DFT-PBEsol run on K₂HgO₂ [I4/mmm] finished: mean atomic volume = 21 Å^3/atom [lab value: volume 21.47 Å³/atom (diffraction)]